DFT results

We ran DFT (PBE) on TiCs$_{4}$Te$_{4}$ (P-42$_{1}$c, no. 114) and found that its mass density is 3.85 g/cc, its energy above the lowest-energy combination of other phases is -9 meV/atom and its E$_{coh}$ per atom is 2.98 eV atom⁻¹.
When a (110)-oriented surface of NbScC$_{2}$ (P4/mmm, no. 123) is calculated with DFT (r2SCAN), the work function φ is 4.32 eV.
When Mn3Cr2Si3O12 (Ia-3d) is calculated with r2SCAN+U (remark: the magnetic order is undecided), the maximum local magnetic moment is 4.39 Bohr magnetons and the magnetization is 1.20 T.
When AlCo$_{2}$Na$_{3}$O$_{6}$ (P-3m1, no. 164) is calculated with r2SCAN+U, the theoretical min. direct gap is 3.00 eV.
We ran DFT (r2SCAN) on cubic Na$_{3}$SbS$_{4}$ and found that its mean atomic volume is 23.2 Å³ per atom. Experimentally, Na3SbS4 (P-421c) has a volume of 23.39 Å³/atom (diffraction).
We ran DFT (r2SCAN) on Na2SnCl4 (Imma) and found that its net spin moment is 0.00 μB per atom.
When CrZnP (Pnma) is calculated with DFT (r2SCAN), the mean atomic volume is 15.1 Å³ per atom.
When ScTmTeS$_{2}$ (Imm2, no. 44) is calculated with DFT (r2SCAN), the formation enthalpy is -2.03 eV atom⁻¹.
When K$_{6}$Po$_{2}$Te (I4/mmm, no. 139) (without spin polarization) is calculated with r2SCAN+rVV10, the theoretical bandgap is 2.07 eV.
We ran r2SCAN+D4 on Nb$_{2}$CuTe$_{4}$ (P-3m1, no. 164) and found that its net spin moment is 0.00 μB per atom.
We ran r2SCAN+rVV10 on Fe$_{4}$Cs$_{6}$O$_{9}$ (C2, no. 5) and found that its theoretical bandgap is 2.31 eV.
When PtPoO4 (P21/c) is calculated with r2SCAN+rVV10, the theoretical min. direct gap is 1.17 eV.